First-principles data

| Compound | Symmetry | Case | Theory | Remark | Result | experiment |
|---|---|---|---|---|---|---|
| VTe2 | - | sheet | WC | - | WF 4.60 eV | - |
| MnFeB2 | P21/m | +0.5% biaxial strain in the (001) plane | MACE-MPA-0 (machine-learned potential) | - | average volume per atom 7.8 Å3/atom | - |
| Ta₂NiCd₂O₈ | C2/c | - | PBE+U | - | magnetization M 0.15 Bohr magnetons per atom | - |
| CaSrHf2O6 | Amm2 | - | DFT (PBE) | - | harmonic mean of the directional hole effective masses 1.257 mₑ | - |
| TiAl2 | Cmmm | +1.5% uniaxial strain along [001] | r2SCAN meta-GGA | - | density of states within about 0.2 eV of the Fermi energy 0.398 states/eV per atom | - |
| Sn₄Mn₂O₉F₂ | C2/m | - | r2SCAN meta-GGA | - | magnetization M 0.59 Bohr magnetons per atom | - |
| ZrTeO5 | Amm2 | - | DFT (PBEsol) | - | average volume per atom 14.5 Å3/atom | - |
| Co₃HgMg₂O₆ | P3m1 | - | DFT (PBE) | - | mass density 6.741 g/cc; average nearest-neighbor distance 2.071 Å; lattice parameter a 2.970 Å; length of lattice vector c 16.84 Å; mean distance between the mercury site and the 6 closest atoms 2.793 Å | - |
| ZnMg₂O₃ | P3̄m1 | under uniaxial strain of -2.4% in the [0001] direction | GW (G₀W₀@PBE) | - | calculated smallest direct gap 4.989 eV | - |
| GeSnO₄ | F4̄3m | - | PBE+U | - | average volume per atom 25.2 Å3/atom | - |
| SnBaO₂ | P4mm | - | PET-OMat-S (machine-learned potential) | - | incompressibility 45 GPa | - |
| Hg4SeTe3 | P3m1 | - | Stillinger-Weber (force field) | - | elastic stiffness constant C44 13.72 GPa; Hill-averaged Poisson ratio 0.346; polycrystalline longitudinal sound velocity 2.820 km/s; transverse wave speed c_T in a polycrystalline solid 1.369 km/s; elastic-constant Debye temperature T_D 143.8 K | - |
| Mo₂WNbS₈ | Pmm2 | under uniaxial strain of -1% in the [100] direction | DFT (PBE) | - | calculated band gap 0.00 eV | - |
| Zn₃S₂Se | P3m1 | (0001) in-plane biaxial strain of +2% | DFT (PBEsol) | - | lattice parameter a 3.925 Å; length of lattice vector c 18.67 Å; mass density 4.522 g/cc; average nearest-neighbor distance 2.354 Å; shortest S–neighbor distance in the first coordination shell 2.319 Å; longest S bond length in the first coordination shell 2.373 Å | - |
| CoNi3Si8 | Cmmm | +2% uniaxial strain along [001] | DFT-LDA | - | density of states within about 0.4 eV of the Fermi energy 0.220 states/eV per atom | - |
| Pd₄ZrCaP₄ | C2/m | +1% biaxial strain parallel to (100), zero out-of-plane strain | r2SCAN meta-GGA | - | density of states within about 0.2 eV of the Fermi energy 0.313 states/eV per atom; total energy per atom referenced to zero strain 2.724 meV per atom; average in-plane normal stress (+ tensile, − compressive) 2.716 GPa | - |
| rhombohedral TiBaO₃ | - | under uniaxial strain of -3% in the [0001] direction | revPBE | - | harmonic mean of the directional hole effective masses 1.186 mₑ | - |
| AlGaIn₂N₄ | P3m1 | - | DFT (PBE) | - | incompressibility 146 GPa | - |
| rocksalt CaSe | - | - | GW (G₀W₀@PBEsol) | - | calculated band gap 3.66 eV | band gap = 3.85 eV |
| AuBe5-type Ni₅Zr | - | +2.4% biaxial strain parallel to (111), zero out-of-plane strain | DFT (PBE) | - | density of states within about 0.2 eV of the Fermi energy 1.217 states/eV per atom; spin polarization near the Fermi level -30.02 %; maximum local spin moment 0.332 μB; total energy per atom referenced to zero strain 17.26 meV per atom; average in-plane normal stress (+ tensile, − compressive) 8.853 GPa | - |
| Eu₆Mg₅C | R3̄c | - | PBE+U | - | lattice parameter a 7.897 Å; length of lattice vector c 45.51 Å | - |
| AlGaSb₂ | R3m | (0001) in-plane biaxial strain of -1.2% | PET-OMAD-S (machine-learned potential) | without LO-TO splitting | highest-frequency Γ mode without LO–TO splitting 318 cm^-1 | - |
| GeSi₂N₄ | I4̄2d | - | LAK | doubtful: it includes the strain energy of another functional's geometry | formation energy from the elements -0.83 eV per atom | - |
| RePdSe₄ | P3m1 | at 0.5 GPa | DFT-LDA | - | density of states within about 0.2 eV of the Fermi energy 0.734 states/eV per atom; spin polarization near the Fermi level 49.45 %; maximum local spin moment 0.702 μB | - |